Calculated properties

According to r²SCANh, KNb3O8 (space group Cmcm) has a calculated least direct gap of 4.11 eV.
According to r²SCANh, Cd4P2I3 (space group Pbca) has a calculated least direct gap of 2.47 eV.
At the HSEsol level, CaCuP2O7 (space group P2_1/c) shows a calculated least direct gap of 4.22 eV.
According to PBE, CoF2 (space group P4_2/mnm) has a calculated least direct gap of 0.67 eV.
In experiments on SrTe (Fm-3m), the smallest direct gap is 3.6 eV (optical spectroscopy). At the r²SCAN level, rock salt SrTe (space group Fm-3m) shows a calculated least direct gap of 2.88 eV.
In the lab, BaCrO4 (Pnma) shows a band gap of 2.63 eV. At the r²SCAN0 level, hashemite (BaCrO4) shows a calculated least direct gap of 5.64 eV.
According to mBJ, bixbyite-type Tm2S3 (structure from r2SCAN relaxation) (remark: 4f levels left out) has a calculated least direct gap of 3.27 eV.
Experiment gives CuI (F-43m) a band gap of 3.1 eV (approximate value). At the LC-ωPBE level, gamma-CuI (space group F-43m) (lattice parameters and atomic positions from r2SCAN+rVV10) shows a calculated least direct gap of 7.38 eV.